compound & space group & case & experimental value & method & remark & theoretical band-gap energy [eV] \\
\hline
MnPt & #123 & +1% (110) biaxial strain, out-of-plane dimension fixed & unstrained MnPt (P4/mmm): band gap 0 eV (metallic, no gap) & optB88-vdW & not the ground state & 0.0 \\
SnPbSSe & #6 & -3% (001) biaxial strain, out-of-plane dimension fixed & - & B3PW91 & - & 1.2 \\
InCs2SbBr6 & #225 & under biaxial strain of -3% in the (111) plane & - & HSE & - & 0.2 \\
ZnCuCl4 & #115 & under biaxial strain of -2.25% in the (001) plane & - & PBE+D3 & - & 0.0 \\
Sn3Ge3As8 & #166 & pressure: 0.5 GPa & - & GGA-PBE & - & 0.0 \\
LaAgV2O6 & P4/mmm & at 8 GPa & - & SCAN & - & 0.0 \\
Bi2Te3 & - & sheet & - & GGA-PBEsol & - & 1.0 \\
Bi2MnTe4 & - & atomically thin sheet, biaxial strain ε∥ = +0.8% & - & HSE & doubtful: the step to a band edge, which was taken from another method's bands, may not hold here & 1.5 \\
Sn6Re6Sc & #191 & constrained to the ScMn6Sn6 lattice & - & GGA-PBE & - & 0.0 \\
lanthanum copper oxyselenide (LaCuOSe) & #129 & +2% [100] uniaxial strain, lateral dimensions fixed & unstrained LaCuOSe (P4/nmm): band gap 2.8 eV (direct) & HSE & - & 2.6 \\
AlB5N6 & Amm2 & at 1 GPa & - & PBE0@PBE & - & 5.4 \\
Al2NaKTe4 & #97 & -1.5% uniaxial deformation along [001] & - & r²SCAN & - & 2.0 \\
Cd3S2Te & #156 & under biaxial strain of -3% in the (0001) plane & - & GGA-PBE & - & 0.0 \\
HgZnS2 & Cm & -3% uniaxial strain along [010] & - & HSE06@PBE & - & 1.4 \\
Ge3C2 & #44 & - & - & optB86b-vdW & - & 0.0 \\
YTiO3 & Pm-3m & - & YTiO3 (perovskite, Pnma): band gap 1.0 eV (Mott insulator) & r²SCAN & - & 0.0 \\